{"formula": "ZrNb₃C₄", "sg": "R3̄m, rhombohedral", "case": "neutral Nb monovacancy (V_Nb) (site 1 of 2), 32-atom supercell, elemental reference states", "xc": "GGA-PBE", "remark": "doubtful: it includes the strain energy of another functional's geometry", "energy of formation [eV]": 5.69}
{"formula": "CuAl₃", "sg": "P4/mmm, tetragonal", "case": "neutral Al antisite on the Cu site (Al_Cu), 32-atom supercell, Cu-rich conditions", "xc": "GGA-PBE", "energy of formation [eV]": 0.71}
{"formula": "InGaAlAs3", "sg": "P3m1", "xc": "GGA-PBE", "calculated electronic band gap [eV]": 0.18}
{"formula": "CsAg₂Cl₂I", "sg": "P2₁/m, monoclinic", "xc": "GGA-PBEsol", "remark": "doubtful", "harmonic mean of the directional hole effective masses [m₀]": 1.793}
{"formula": "Hf2PtNiGe2", "sg": "P-4m2", "case": "neutral Pt-on-Hf antisite, 24-atom cell", "xc": "r²SCAN", "mean outward displacement of first-shell atoms from the defect site [Å]": 0.000, "maximum host-atom displacement Δr_max [Å]": 0.103}
{"formula": "HfZr₂N₃", "sg": "P3̄m1, trigonal", "case": "(101̄0) slab, 8.4 Å slab", "xc": "vdW-DF2", "average DOS within approximately ±0.2 eV of the Fermi level [states/eV per atom]": 0.533}
{"formula": "HInO₂", "sg": "Pmn2₁, orthorhombic", "xc": "r²SCAN", "calculated direct gap Eg,dir [eV]": 2.660, "measured": "optical gap = 3.7 eV (at an unstated temperature, by diffuse reflectance, on a powder)"}
{"formula": "Mg3ZnO4", "sg": "Pm-3m", "xc": "GGA-PBEsol", "theoretical density [g cm⁻³]": 4.433, "mean nearest-neighbour distance [Å]": 2.116, "Zn–neighbour distance averaged over the 6 closest atoms [Å]": 2.116, "Mg–neighbour distance averaged over the 6 closest atoms [Å]": 2.116}
{"formula": "ThRh2Si2", "sg": "I4/mmm", "xc": "PET-MAD-S 1.6 (machine-learned potential)", "formation energy per atom [eV atom⁻¹]": -1.16}
{"formula": "body-centered tetragonal In", "xc": "GGA-PBEsol", "compression modulus [GPa]": 45, "measured": "bulk modulus = 41 GPa (298 K)"}
{"formula": "ε-Ag₃Sn", "case": "neutral Sn antisite on the Ag site (Sn_Ag) (site 1 of 2), 32-atom supercell, Ag-rich conditions", "xc": "MACE-MPA-0 (machine-learned potential)", "energy of formation [eV]": 0.54}
{"formula": "L10 PdHg", "case": "(110) slab, 6.3 Å slab", "xc": "DFT-LDA", "surface energy per unit area [J m-2]": 1.17}